Formula; Symmetry; System; Method; Remark; Result; measured
La2Rh3Ge; P63/mmc; (10-10) surface, 14.6 Å slab; rev-vdW-DF2; doubtful: it includes the strain energy of another functional's geometry; surface energy per unit area 1.4 J/m2; -
Ag2Cu; P3m1; Zn-on-Ag substitution (Zn_Ag) (site 3 of 6), 1 in every 24 substituted; PET-OMAD-S (machine-learned potential); -; energy of substitution -0.2 eV; -
Sc6ReO12; R-3; neutral O vacancy (V_O) (3-fold site), supercell of 38 atoms; r²SCAN+D3(BJ)-ATM; -; "total spin magnetic moment of the cell 4 μB; max. atomic spin moment m_s 1.067 μB"; -
Y4ZnGa3; Imm2; (100) surface, 4.0 Å slab; HSE06 hybrid DFT; -; E_vac − E_F 2.7 eV; -
Fr2AgF6; Fm-3m; -; HSE06 hybrid DFT; doubtful: the average over energy may be far from the value at the Fermi level itself, and can even change the other way; density of electronic states g(E) within roughly 0.4 eV on either side of the Fermi level 0.601 states/eV per atom; -
Ga2BAs2Sb; Imm2; (100) surface, 9.7 Å slab; DFT-LDA; -; electron affinity (EA) 4.4 eV; -
La3PAs2; Immm; (100) surface, 8.6 Å slab; BEEF-vdW; doubtful: it includes the strain energy of another functional's geometry; surface energy per unit area 1.1 J/m2; -
vanadium(III) oxyfluoride (VOF); P41212; (100) surface, 9.2 Å slab; r2SCAN meta-GGA; -; IP 5.4 eV; -
Mo2SeTe3; C2/m; 2D form, 2L; vdW-DF-C09; -; IP 5.2 eV; -
Ti2TaW2N5; P3m1; C-on-N substitution (C_N) (next to 3 Ta and 3 Ti), 1 in every 20 substituted; SG4; doubtful: it includes the strain energy of another functional's geometry; energy of substitution 2.0 eV; -
CoNiCuAl; F-43m; Sn-on-Al substitution (Sn_Al), 1 in every 8 substituted; r2SCAN meta-GGA; -; "a-axis lattice constant 5.664 Å; average of the 8 shortest interatomic distances from the doping site 2.513 Å; relative variation of the volume per atom 1.944 %"; -
SrPdAuSi2; I-4m2; -; DFT-LDA; -; density of electronic states g(E) within roughly 0.2 eV on either side of the Fermi level 0.453 states/eV per atom; -
AgCuGa4; P4/mmm; Zn-on-Ag substitution (Zn_Ag), 1 in every 4 substituted; DFT-LDA; -; density of electronic states g(E) within roughly 0.4 eV on either side of the Fermi level 0.302 states/eV per atom; -
RbCaCl3; R3c; (11-20) surface, 15.1 Å film; HSE06 hybrid DFT; -; electron affinity (EA) 1.9 eV; -
HfTiSi4; Pmma; -; PET-OMat-S (machine-learned potential); -; "Hill shear modulus 86.99 GPa; Young's modulus (Voigt–Reuss–Hill average) 212.3 GPa; Poisson's ratio from the Hill-averaged bulk and shear moduli 0.221; polycrystalline longitudinal elastic wave velocity v_l 6.317 km s⁻¹; transverse elastic wave velocity in the polycrystal 3.783 km s⁻¹; Debye temperature from elastic wave velocities 500.7 K"; -
Sc3Pd4Ag; R-3m; neutral Pd vacancy (V_Pd) (next to 3 Ag, 6 Pd and 5 Sc), supercell of 32 atoms; optB88-vdW; -; density of electronic states g(E) within roughly 0.4 eV on either side of the Fermi level 0.613 states/eV per atom; -
Ta3Nb2W5; P2/m; neutral W on the Ta site (W_Ta) (next to 1 Nb, 3 Ta and 4 W), supercell of 40 atoms; r2SCAN meta-GGA; -; density of electronic states g(E) within roughly 0.4 eV on either side of the Fermi level 0.731 states/eV per atom; -
K4PdP2S8; P-1; Te substituting for S (site 1 of 4), 6.25% Te; HSE06 hybrid DFT; -; "computed max. energy gap near E_F 2.568 eV; computed ε(lowest unoccupied) − ε(highest occupied) 2.568 eV"; -
potassium hexabromoosmate(IV) (K2OsBr6); Fm-3m; neutral H interstitial (H_i), pure-element reservoirs, 36-atom supercell; PET-OMat-S (machine-learned potential); doubtful: the cell's symmetry or starting geometry may have kept it from a lower structure; E_f 2.3 eV; -
Mo3W5N8; C2/m; -; r²SCAN+D3(BJ)-ATM; doubtful: it includes the strain energy of another functional's geometry; formation energy -0.4 eV atom⁻¹; -
Ti2TaAl9; C2/m; -; r2SCAN meta-GGA; -; formation energy -0.4 eV atom⁻¹; -
zinc-blende mercuric sulfide; -; Bi-on-Hg substitution (Bi_Hg), 1 in every 16 substituted; r2SCAN meta-GGA; -; "a-axis lattice constant 5.978 Å; average of the 4 shortest interatomic distances from the doping site 2.721 Å; relative variation of the volume per atom 2.527 %"; -
MgAl2GeN4; I-42m; (100) surface, 11.3 Å slab; DFT (PBEsol); -; surface energy per unit area 3.6 J/m2; -
AgMnBr3; C2/m; Hg-on-Ag substitution (Hg_Ag), with 16.7% mercury; HSE06 hybrid DFT; -; "computed max. energy gap near E_F 1.207 eV; computed ε(lowest unoccupied) − ε(highest occupied) 0.866 eV; total spin magnetic moment of the cell 29 μB; max. atomic spin moment m_s 4.548 μB"; -
niobium mononitride (NbN); I41md; (110) surface, 5.1 Å slab; HSE06 hybrid DFT; -; computed electronic band gap 0.6 eV; bulk NbN (Fm-3m): band gap = 0 eV (a metal, no gap)
Pd8CdGa3; P1; -; r2SCAN meta-GGA; -; "density ρ 10.69 g/cc; mean nearest-neighbour distance 2.576 Å; a-axis lattice constant 4.646 Å; cell parameter along the b axis 6.733 Å; c lattice constant 6.839 Å; mean interatomic distance between cadmium and its 12 nearest neighbouring atoms 2.877 Å"; -
Nb8V2Mo; -; (100)-oriented slab, ca. 8 Å thick, in the ordered crystal's own setting, outermost V sites occupied by W; DFT-LDA; doubtful; density of electronic states g(E) within roughly 0.2 eV on either side of the Fermi level 0.983 states/eV per atom; -
GeSi7; R-3m; biaxially strained by +0.8% in the (0001) plane ({111} in cubic notation); mBEEF; -; density of electronic states g(E) within roughly 0.4 eV on either side of the Fermi level 0.469 states/eV per atom; -
Pt2NiCu9; Cmmm; neutral B interstitial (B_i), pure-element reservoirs, 24-atom supercell; HSE06 hybrid DFT; doubtful: it includes the strain energy of another functional's geometry; E_f 0.3 eV; -
Na2GaI3; C2/m; Se-on-I substitution (Se_I) (site 1 of 2), 1 in every 15 substituted; HSE06 hybrid DFT; -; "computed max. energy gap near E_F 2.264 eV; computed ε(lowest unoccupied) − ε(highest occupied) 0.718 eV; total spin magnetic moment of the cell 1 μB; max. atomic spin moment m_s 0.198 μB"; -
SrGaSb; Pnma; (100) surface, 12.1 Å film; DFT (PBEsol); -; density of electronic states g(E) within roughly 0.2 eV on either side of the Fermi level 0.341 states/eV per atom; -
YRuO3; Pnma; -; DFT (PBEsol); without LO-TO splitting; ω_max(Γ) 589 cm⁻¹; -